DFT results

At the DD-PBE0 level, molybdenum at the vanadium position in MgVO$_3$ (Cmcm) (site fraction 1/6) (remark: doubtful) shows a calculated maximum gap around the Fermi energy of 3.121 eV. At the PBE0 level, a neutral N vacancy (next to 3 Sc and 1 Sn) in Sc2ZnSnN4 (Pm) (32-atom cell) (remark: doubtful) shows a calculated maximum gap around the Fermi energy of 1.371 eV. According to AK13, a neutral Ge-on-Mg antisite in Mg2GeSi2O8 (C2/m) (26-atom cell) has a calculated maximum gap around the Fermi energy of 2.759 eV and a calculated energy of the lowest unoccupied state relative to the highest occupied state of 2.759 eV. According to DFT (PBEsol), a neutral S vacancy (site 4 of 6) in MgCd3S3Te (Cm) (32-atom cell) has a calculated maximum gap around the Fermi energy of 0.890 eV and a calculated energy of the lowest unoccupied state relative to the highest occupied state of 0.890 eV. According to HSE06+SOC, Na2YScSe4 (P2/m) has a calculated maximum gap around the Fermi energy of 2.322 eV and a calculated energy of the lowest unoccupied state relative to the highest occupied state of 2.322 eV. According to hybrid DFT (HSE06), Rh substituting for Zn in wurtzite ZnS (P63mc) (1 in 18) has a calculated maximum gap around the Fermi energy of 2.097 eV, a calculated energy of the lowest unoccupied state relative to the highest occupied state of 2.097 eV, a total spin moment m$_s$ of the cell of 3 μ_B and a largest local spin magnetic moment μ$_{spin}$ of 1.874 μ_B. In experiments on undoped ZnS (2H, P63mc), the band gap is 3.91 eV (2 K, gap at Gamma). According to r2SCAN-L, SrBeSbH (P3m1) has a calculated maximum gap around the Fermi energy of 1.667 eV and a calculated energy of the lowest unoccupied state relative to the highest occupied state of 1.667 eV. At the hybrid DFT (HSE06) level, a V_S⁰ center (site 4 of 4) in Ag2SbAlS4 (No. 1) (32-atom simulation cell) shows a calculated maximum gap around the Fermi energy of 1.794 eV and a calculated energy of the lowest unoccupied state relative to the highest occupied state of 1.794 eV. According to hybrid DFT (HSE06), a neutral hafnium vacancy defect (site 2 of 3) in Hf$_2$TiN$_2$O$_3$ (Amm2) (cell size N$_{atoms}$ = 48) (remark: doubtful: the moment doesn't fit the electron count, so bands are partly filled on this k-mesh) has a calculated maximum gap around the Fermi energy of 1.196 eV, a calculated energy of the lowest unoccupied state relative to the highest occupied state of 0.000 eV, a total spin moment m$_s$ of the cell of 1.502 μ_B and a largest local spin magnetic moment μ$_{spin}$ of 0.466 μ_B. According to HSE12s, a sheet of RhClI2 has a calculated maximum gap around the Fermi energy of 2.597 eV and a calculated energy of the lowest unoccupied state relative to the highest occupied state of 2.597 eV. According to LC-ωPBE, cubic barium disilicide (remark: doubtful) has a calculated maximum gap around the Fermi energy of 4.421 eV and a calculated energy of the lowest unoccupied state relative to the highest occupied state of 4.421 eV. Measurements on BaSi2 (orthorhombic) find a band gap of 1.3 eV (polycrystal, resistivity vs temperature). According to hybrid DFT (HSE06), a neutral fluorine vacancy defect in Ag$_6$Mo$_2$O$_7$F$_3$Cl (P3m1) (cell size N$_{atoms}$ = 38) has a calculated maximum gap around the Fermi energy of 2.556 eV and a calculated energy of the lowest unoccupied state relative to the highest occupied state of 0.000 eV. According to SCAN+rVV10, silver at the calcium position in CaLa$_2$HfO$_6$ (P2$_1$/c) (site fraction 1/4) has a calculated maximum gap around the Fermi energy of 3.278 eV and a calculated energy of the lowest unoccupied state relative to the highest occupied state of 0.367 eV. According to hybrid DFT (HSE06), a neutral F vacancy in AcGaF6 (R-3m) (24-atom cell) has a calculated maximum gap around the Fermi energy of 4.584 eV, a calculated energy of the lowest unoccupied state relative to the highest occupied state of 1.957 eV, a total spin moment m$_s$ of the cell of 1 μ_B and a largest local spin magnetic moment μ$_{spin}$ of 0.178 μ_B. According to hybrid DFT (HSE06), tungsten at the copper position in β-CuCNS (P6$_3$mc) (site fraction 1/8) (remark: doubtful) has a calculated maximum gap around the Fermi energy of 0.948 eV. Measurements on undoped CuCNS (P63mc) find a band gap of 3.6 eV. According to DFT (LDA), HfZr$_2$S$_4$Se$_2$ (P3m1) has a calculated maximum gap around the Fermi energy of 0.449 eV and a calculated energy of the lowest unoccupied state relative to the highest occupied state of 0.449 eV. At the LDA+U level, vanadium at the titanium position in Sr$_2$TiO$_3$F$_2$ (P4/nmm) (dopant: V, 25%) shows a calculated maximum gap around the Fermi energy of 1.340 eV and a calculated energy of the lowest unoccupied state relative to the highest occupied state of 1.340 eV. In the lab, undoped Sr2TiO3F2 (P4/nmm) shows a band gap of 3.36 eV (powder, 295 K, diffuse reflectance). At the PBEsol+D3(BJ) level, a neutral Ba vacancy in Ba2In2O5 (Pmm2) (36-atom cell) (remark: doubtful: the moment doesn't fit the electron count, so bands are partly filled on this k-mesh) shows a calculated maximum gap around the Fermi energy of 0.891 eV and a calculated energy of the lowest unoccupied state relative to the highest occupied state of 0.000 eV. Measurements on Ba2In2O5 (Ima2) find an optical gap of 2.94 eV (at an unstated temperature, by diffuse reflectance spectroscopy, on a polycrystal). According to DFT (PBEsol), M-type GdTaO4 (C2/c) has a calculated maximum gap around the Fermi energy of 3.446 eV and a calculated energy of the lowest unoccupied state relative to the highest occupied state of 3.446 eV. At the r2SCAN+SOC level, In$_3$Ga$_3$P$_5$As (Pm) shows a calculated maximum gap around the Fermi energy of 0.794 eV and a calculated energy of the lowest unoccupied state relative to the highest occupied state of 0.794 eV. According to HSE06+D3, SnPt2S4Se2 (P3m1) has a calculated maximum gap around the Fermi energy of 1.246 eV and a calculated energy of the lowest unoccupied state relative to the highest occupied state of 1.246 eV. At the hybrid DFT (HSE06) level, chalcopyrite AgGaSe2 (I-42d) shows a calculated maximum gap around the Fermi energy of 1.411 eV and a calculated energy of the lowest unoccupied state relative to the highest occupied state of 1.411 eV. Experimentally, it has a band gap of 1.83 eV. According to r2SCAN+D3(BJ)-ATM, vanadium at the silicon position (site 5 of 5) in 15R-silicon carbide (site fraction 1/35) (remark: doubtful: the cell isn't fully relaxed) has a calculated maximum gap around the Fermi energy of 1.377 eV and a calculated energy of the lowest unoccupied state relative to the highest occupied state of 0.000 eV. Experiment gives undoped SiC (15R, R3m) a band gap of 3.0 eV (indirect). According to evGW@r2SCAN, oxygen at the fluorine position (site 4 of 6) in MgBi$_2$F$_{12}$ (P$\bar{1}$) (site fraction 1/24) has a calculated maximum gap around the Fermi energy of 6.370 eV and a calculated energy of the lowest unoccupied state relative to the highest occupied state of 6.370 eV.